Calculated properties

Task: estimate the r²SCAN+rVV10 result for ordered Ba0.5Sr0.5Cl2 (P-6).
Answer: average volume per atom 26.8 Å³/atom

Q: What does r²SCAN+rVV10 give for RbAl2TaTe6 (P1)?
A: The average volume per atom is 35.9 Å³/atom.

Q: What does r²SCAN give for CsPbBi (Cmc2_1)?
A: The average volume per atom is 44.6 Å³/atom.

As measured, TiC (Fm-3m) has a volume of 10.13 Å³/atom (diffraction).
Task: estimate the r²SCAN result for TiC (P6_3/mmc).
Answer: average volume per atom 10.4 Å³/atom

Experiment gives K2NaGaAs2 (Ibam) a volume of 27.31 Å³/atom (diffraction).
Q: What does r²SCAN give for K2NaGaAs2 (Ibam)?
A: The average volume per atom is 27.3 Å³/atom.

Q: What does r²SCAN+rVV10 give for Rb2CoO3 (Cmcm)?
A: The average volume per atom is 19.4 Å³/atom.

Q: What does r²SCAN give for CrWO4 (Immm)?
A: The average volume per atom is 10.5 Å³/atom.

Task: estimate the r²SCAN result for BaCdPb (P-6m2).
Answer: average volume per atom 36.4 Å³/atom

Experimentally, BaNb7O9 (P4/mmm) has a volume of 12.86 Å³/atom (diffraction).
Q: What does PBE give for BaNb7O9 (P4/mmm)?
A: The average volume per atom is 13.1 Å³/atom.

Task: estimate the r²SCAN+rVV10 result for Bi2NBr2F (P-4m2).
Answer: average volume per atom 21.3 Å³/atom

Measurements on RuTe2 (Pnnm) find a volume of 22.66 Å³/atom (diffraction).
Task: estimate the r²SCAN result for marcasite-type RuTe2 (Pnnm).
Answer: average volume per atom 23.1 Å³/atom

Q: What does r²SCAN+rVV10 give for CsTaO2F2 (P4/mmm)?
A: The average volume per atom is 16.7 Å³/atom.

Q: What does r²SCAN give for VMnFe3Al3 (P4/nmm)?
A: The average volume per atom is 11.8 Å³/atom.

Q: What does r²SCAN give for Nb5Co9Ga3Ge2 (I-4m2)?
A: The average volume per atom is 13.4 Å³/atom.

Q: What does r²SCAN give for K2AlNbO5 (P-6m2)?
A: The average volume per atom is 15.4 Å³/atom.

Q: What does r²SCAN+rVV10 give for ThCl3 (P6_3/mcm)?
A: The average volume per atom is 30.8 Å³/atom.

Task: estimate the PBE result for NaScIn2F6 (Fm-3m).
Answer: average volume per atom 16.6 Å³/atom

Q: What does r²SCAN+rVV10 give for Mo2Ir (Cmcm)?
A: The average volume per atom is 15.1 Å³/atom.

As measured, SeO2 (P42/mbc) has a volume of 14.65 Å³/atom (173 K, diffraction).
Task: estimate the r²SCAN+rVV10 result for SeO2 (Ibam).
Answer: average volume per atom 15.6 Å³/atom

Q: What does r²SCAN give for CsNa4Cu (I4/mcm)?
A: The average volume per atom is 43.3 Å³/atom.

Task: estimate the r²SCAN result for TiTa2B4 (Immm).
Answer: average volume per atom 10.1 Å³/atom

Task: estimate the PBE result for CsZn2AlTe4 (P2).
Answer: average volume per atom 41.0 Å³/atom

Task: estimate the PBE result for OsAlSi (P2_13).
Answer: average volume per atom 16.1 Å³/atom

Task: estimate the r²SCAN result for Ba2CdO2S (P6_3mc).
Answer: average volume per atom 23.2 Å³/atom

As measured, Li2CdSnS4 (Pmn21) has a volume of 22.48 Å³/atom (296 K, diffraction).
Task: estimate the r²SCAN result for Li2CdSnS4 (I-42m).
Answer: average volume per atom 22.7 Å³/atom

Task: estimate the r²SCAN result for VRh3Ge2 (Pmc2_1).
Answer: average volume per atom 14.3 Å³/atom

Task: estimate the r²SCAN+rVV10 result for CsAuS3 (C2/m).
Answer: average volume per atom 30.0 Å³/atom

In experiments on BiMn2O5 (Pbam), the volume is 11.59 Å³/atom (diffraction).
Task: estimate the r²SCAN+U result for BiMn2O5 (Pbam).
Answer: average volume per atom 11.7 Å³/atom

Task: estimate the r²SCAN result for TlTiF5 (Imma).
Answer: average volume per atom 16.2 Å³/atom

Q: What does r²SCAN+U give for ZnNi2O4 (P4_122)?
A: The average volume per atom is 9.8 Å³/atom.

Task: estimate the r²SCAN result for Mn2FeO4 (C2/c).
Answer: average volume per atom 10.9 Å³/atom

Task: estimate the r²SCAN+rVV10 result for GeP2S (Pmn2_1).
Answer: average volume per atom 21.2 Å³/atom